rhombohedral CrCl3; r2SCAN+U+rVV10 (remark: the magnetic order is undecided); net magnetic moment μ 0.75 μ_B/atom; vs experimental value: saturation moment per atom 0.75 μB (rhombohedral low-temperature phase, in a saturating field, 2 K, magnetization)
trigonal K5Ni2Sn5As6 [P3m1, No. 156]; r2SCAN meta-GGA; calculated energy gap 0.00 eV
cubic Mn6ZnSiC2 [Fm-3m, No. 225]; r2SCAN meta-GGA; formation energy per atom -0.11 eV atom⁻¹
MnO [Amm2], transition: Néel; r2SCAN+U fit to orders; θ_CW (fit to energies of magnetic configurations) -855 K; vs experimental value: MnO (fcc, Fm-3m): Curie-Weiss temperature -610 K